Crystal	Space group	System	experiment	Method	Remark	V/N [Å³ per atom]
Ba9Ge4O	I4/m	-	-	hybrid DFT (HSE06)	-	36.4
BeHgC2N4	C222	-	-	PET-MAD-S 1.6 (machine-learned potential)	-	12.8
Mn2Au4Cu3	C2/m	-	-	hybrid DFT (HSE06)	-	15.5
Sr4InSi3	Pmm2	-	-	MACE-MPA-0 (machine-learned potential)	-	29.8
C14H12N2S4	P-1	at 2 GPa	-	rVV10	-	10.1
TiSOCl6	P-1	-1% biaxial strain in the (001) plane	-	rev-vdW-DF2	-	24.0
CsSnF3 (cesium tin fluoride)	R3c	-	CsSnF3 (P21/c): volume 22.72 Å³/atom (296 K, diffraction)	LAK	-	22.6
CuMoO4 (copper molybdate)	Cmcm	uniaxial strain ε = +0.8% along [100]	unstrained CuMoO4 (P-1): volume 11.13 Å³/atom (diffraction)	hybrid DFT (HSE06)	-	13.1
Bi2GeN2O2	P-3m1	-	-	MACE-MPA-0 (machine-learned potential)	-	17.5
MgCu2SiS4	Pmn21	-	volume 18.83 Å³/atom (293 K, diffraction)	SevenNet-l3i5 (machine-learned potential)	-	19.0
CdSb2	Pa-3	-	-	DFT (LDA)	-	27.5
LiAgHgSnS3Te	Cm	-	-	PET-OMat-S (machine-learned potential)	-	26.9
C6H2F4O2	P21/c	at 1.5 GPa	-	r2SCAN+rVV10	-	9.4
Mg3CuN	Pm-3m	-	-	PET-OMat-S (machine-learned potential)	-	15.2
NaHSe (sodium hydrogen selenide)	P21/m	-	-	LAK	-	19.5
YRu3AlSb	P-6m2	-	-	hybrid DFT (HSE06)	doubtful	17.9